Calculated properties

[PET-OMat-S (machine-learned potential)] TaNbC [P2/m, No. 10], +1% biaxial strain in the (001) plane: V/N = 14.3 A^3/atom
[rev-vdW-DF2] SnF4 [I4/mmm]: V/N = 13.4 A^3/atom; vs experiment: volume 13.01 Å³/atom (diffraction)